When cubic CuNi (space group Pm-3m) is calculated with MEAM (force field), the volume per atom is 11.3 Å³/atom.
We ran PET-OMat-S (machine-learned potential) on trigonal Al2InN4Sc (space group P3m1) and found that its volume per atom is 12.9 Å³/atom.
Experimentally, Au (Fm-3m) has a volume of 16.88 Å³/atom (293 K, diffraction). When Au is calculated with PBEsol, the volume per atom is 17.0 Å³/atom.
When trigonal AlBNP (space group P3m1) is calculated with SevenNet-0 (machine-learned potential), the volume per atom is 11.6 Å³/atom.
When MnMoO4 (C2/m) is measured, the volume is 14.23 Å³/atom (diffraction). When orthorhombic MnMoO4 (space group Cmmm) is calculated with PET-OMat-S (machine-learned potential) (remark: doubtful: it relaxed to a cell whose proportions differ from the given one's by over 8%), the volume per atom is 11.1 Å³/atom.
We ran PBEsol on rhombohedral In2N5Sc2Y (space group R-3m) (biaxial ε_∥ = +1.6%, (0001) plane) and found that its volume per atom is 12.6 Å³/atom.
When trigonal AlGaInP3 (space group P3m1) is calculated with optB88-vdW, the volume per atom is 23.1 Å³/atom.
Experimentally, O7Sn2Sr3 (Cmcm) has a volume of 14.12 Å³/atom (diffraction). We ran rigid-ion Morse (force field) on tetragonal O7Sn2Sr3 (space group I4/mmm) and found that its volume per atom is 14.4 Å³/atom.
When Ba2FeNbO6 (space group P4/mmm) (-1% biaxial strain in the (110) plane) is calculated with PET-OMat-S (machine-learned potential) (remark: not the ground state), the volume per atom is 13.8 Å³/atom.
In the lab, unstrained CaMg2Sb2 (P-3m1) shows a volume of 28.51 Å³/atom (diffraction). When trigonal CaMg2Sb2 (space group P-3m1) (+0.5% [11-20] uniaxial strain) is calculated with PBE, the volume per atom is 28.9 Å³/atom.
When hexagonal BInNP (space group P-6m2) is calculated with PET-OMAD-S+D3(BJ) (machine-learned potential) (remark: doubtful: it relaxed to a cell whose proportions differ from the given one's by over 8%), the volume per atom is 15.6 Å³/atom.
When rhombohedral AlInPSb (space group R3m) (biaxial ε_∥ = -1%, (0001) plane) is calculated with PBEsol, the volume per atom is 26.8 Å³/atom.
When NbTaC2 (space group P4/mmm) is calculated with PBE, the volume per atom is 11.2 Å³/atom.
When rhombohedral AlGa2InO6 (space group R3) (+1.5% [0001] uniaxial strain) is calculated with SevenNet-0 (machine-learned potential), the volume per atom is 10.5 Å³/atom.
When trigonal S3Se7Sn5 (space group P3m1) (biaxial ε_∥ = -1.5%, (0001) plane) is calculated with SevenNet-0+D3(BJ) (machine-learned potential), the volume per atom is 23.6 Å³/atom.
As measured, unstrained NW (P-6m2) has a volume of 10.23 Å³/atom (diffraction). We ran PBE on hexagonal NW (space group P-6m2) (+0.75% [11-20] uniaxial strain) and found that its volume per atom is 10.4 Å³/atom.